Simulation summary

With DFT-PBEsol, we obtain for a sheet of ZrSSe (+1% biaxial strain in its plane) (remark: doubtful) an ionization potential of 5.83 eV.
Calculations on the cesium zinc tin sulfide Cs$_{6}$ZnSnS$_{6}$ (Cm, No. 8) (biaxial ε$_{∥}$ = +1.2%, (100) plane) with PBEsol+D3(BJ) yield a calculated minimum direct band gap of 1.980 eV.
With DFT-PBEsol, we obtain for the Ti-W-Cu compound Ti$_{2}$W$_{3}$Cu (C2, No. 5) an E$_{form}$ of 0.22 eV/atom.
Calculations on L12 FePd$_{3}$ (Pm$\bar{3}$m, No. 221) (biaxial ε$_{∥}$ = +2.4%, (001) plane) with DFT-PBEsol yield a net spin moment of 1.06 Bohr magnetons per atom. Measurements on unstrained FePd3 (Cu3Au type (L1_2), Pm-3m) find a saturation moment per atom of 0.975 μB.
Calculations on AuCuInBi (P3m1) with PET-OMat-S (machine-learned potential) yield a minimum optical phonon frequency ω$_{min}$ at the Γ point (imaginary modes negative) of 69.12 cm^-1.
Calculations on TiSi2O6 (C222) with PW91 yield a calculated minimum direct band gap of 4.168 eV.
Calculations on r-BN (R3m) with GFN1-xTB (tight binding) yield a V/N of 9.2 Å³ per atom. Measurements on BN (F-43m) find a volume of 5.91 Å³/atom (diffraction).
Calculations on TiZrS$_{2}$Se$_{2}$ (P3m1, No. 156) (biaxial ε$_{∥}$ = -1%, (0001) plane) with PBE+D3(BJ) yield an E$_{strain}$ of 2.164 meV atom⁻¹ and an average in-plane stress (tensile positive) of -1.366 GPa.
Calculations on the niobium tungsten oxide Nb$_{3}$WO$_{8}$ (P2/m, No. 10) ([010] axis strained uniaxially by -3%) with DFT (r2SCAN) yield a N(E) within ~0.4 eV of E$_{F}$ of 0.378 states/eV per atom.
With DFT-PBE, we obtain for ordered AlSe$_{0.5}$S$_{0.5}$ (Pmn2$_{1}$, No. 31) ([001] axis strained uniaxially by -0.5%) (remark: without LO-TO splitting) an ω$_{max}$(Γ) of 459 cm^-1.
With DFT (LDA), we obtain for Na2O (Fm-3m) (+3% shear strain between [001] and [110]) a calculated minimum direct band gap of 2.145 eV.
Calculations on the hafnium vanadium titanium oxide HfVTiO$_{6}$ (P3m1, No. 156) with DFT (LDA) yield an E$_{form}$ of -3.15 eV/atom.
With DFT-PBE, we obtain for a freestanding sheet of tantalum platinum sulfide TaPtS$_{4}$ (under an in-plane biaxial strain of +3%) a minimum optical phonon frequency ω$_{min}$ at the Γ point (imaginary modes negative) of -63.24 cm^-1.
Calculations on zinc blende Si$_{0.5}$Ge$_{0.5}$ (F$\bar{4}$3m, No. 216) with DFT (r2SCAN) yield a V/N of 21.5 Å³ per atom.
Calculations on the barium scandium niobium oxide BaSc$_{2}$NbO$_{6}$ (R32, No. 155) with SevenNet-l3i5 (machine-learned potential) yield a V/N of 13.8 Å³ per atom.
Calculations on TiGeN$_{2}$O (Cm, No. 8) with DFT-PBEsol yield a V/N of 14.1 Å³ per atom.